Computed values

compound & space group & system & theory & remark & calculated minimum direct band gap [eV] & measured \\
\hline
GeBiSbTe4 & - & nanosheet, uniaxial strain of +3% parallel to the shortest primitive vector & DFT-HSE06 & - & 1.165 & - \\
fluorite-type barium fluoride & - & - & DFT-PBE & - & 6.855 & smallest direct gap 11.0 eV (fluorite, single crystal, Γ15-Γ1 interband transition, above exciton peak, reflection spectra) \\
HgHF & F-43m & - & GW (G0W0@PBE) & - & 1.679 & - \\
NaLaSn$_2$O$_6$ & No. 225 & - & PBEsol+D3(BJ) & - & 1.232 & - \\
cesium fluoride (CsF) & No. 216 & - & GW (G0W0@LDA) & - & 8.369 & - \\
PtHgO2 & P21/c & - & DFT-PBEsol & - & 0.958 & - \\
HfWO$_5$ & No. 9 & - & HSEsol & - & 3.475 & - \\
B$_6$N$_5$P & No. 8 & (010) in-plane biaxial strain of +2% & HSE06@PBE & - & 2.883 & - \\
LaLuO3 & P-3m1 & - & HSE06@PBE & - & 5.482 & LaLuO3 (Pnma): optical gap 5.6 eV (at an unstated temperature, on a single crystal) \\
lead zirconium oxide (PbZrO$_3$) & No. 62 & under uniaxial strain of +3% in the [010] direction & HSE06@PBE & - & 3.721 & - \\
cubic perovskite strontium zirconium oxide & - & - & DFT-PBEsol & - & 3.577 & - \\
Mg2Br3I & P3m1 & +3% uniaxial strain along [11-20], other dimensions held & GW (G0W0@PBE) & - & 4.696 & - \\
cubic Rb$_3$Bi & - & under uniaxial strain of +1.5% in the [111] direction & HSEsol & - & 0.557 & - \\
MgZnSi$_2$N$_4$ & No. 7 & under uniaxial strain of +2.4% in the [010] direction & DFT-HSE06 & - & 5.337 & - \\
ScAlN$_2$ & No. 141 & - & HSEsol & - & 2.148 & - \\
SnZrSSe3 & P3m1 & - & PBE0 & - & 2.311 & - \\
rutile germanium oxide & No. 136 & (001) in-plane biaxial strain of +1.6% & HSE06@PBE & - & 3.722 & unstrained GeO2 (rutile, P42/mnm): band gap 4.6 eV (single crystal, spectroscopic ellipsometry) \\
gallium(II) telluride (GaTe) & - & ultrathin sheet, lattice fixed to that of GaSe & DFT-PBEsol & - & 2.244 & - \\
BiSbTe3 & - & sheet, +1.5% uniaxial strain in its plane, at right angles to a shortest lattice vector & HSE06@PBE & - & 1.308 & - \\
W$_2$S$_3$Se & No. 10 & - & GFN1-xTB (tight binding) & doubtful: it relaxed to a cell whose proportions differ from the given one's by over 8% & 1.913 & - \\
In$_2$Al$_2$AsSb$_3$ & No. 25 & lattice fixed to that of In$_2$Al$_2$PSb$_3$ & DFT-PBE & - & 0.235 & - \\
HfSSe & P3m1 & +4.5% uniaxial strain along [0001] & PBE0@PBE & - & 3.197 & - \\
tetragonal barium titanium oxide & No. 99 & under uniaxial strain of -0.5% in the [001] direction & DFT-HSE06 & - & 3.772 & unstrained BaTiO3 (P4mm): smallest direct gap 3.05 eV (298 K, optical absorption) \\
LaAgHf$_2$O$_6$ & No. 123 & external pressure of 8 GPa & DFT-PBEsol & - & 1.673 & - \\
GaAlSb$_2$ & No. 115 & - & AM05 & - & 0.498 & - \\
In$_3$GaP$_2$As$_2$ & No. 8 & - & DFT-PBEsol & doubtful: the gap is so narrow that the bands may be crossed or inverted & 0.142 & - \\
rh-indium sesquioxide & - & - & HSE06@PBE & - & 2.418 & In2O3 (Ia-3): band gap 2.89 eV \\
Ga$_4$TeSe$_2$S & No. 156 & - & HSE06@PBE & - & 1.004 & - \\
SnGeO$_2$ & No. 36 & - & HSE06@PBE & - & 2.930 & - \\
CaZnO$_2$ & No. 160 & - & HSE06@PBE & - & 3.255 & - \\
ZrSiC2 & P63mc & - & DFT-HSE06 & - & 1.269 & - \\
scandium tantalate (ScTaO$_4$) & No. 65 & - & DFT-PBEsol & - & 2.543 & - \\